Calculations on Cs2Cd2AsBi (P4mm) with r2SCAN yield a V/N of 35.5 Å³ per atom.

With rSCAN, we obtain for MnPt3 (P4/mmm) (remark: not the ground state) a V/N of 15.1 Å³ per atom. Measurements on MnPt3 (Pm-3m) find a volume of 14.80 Å³/atom (diffraction).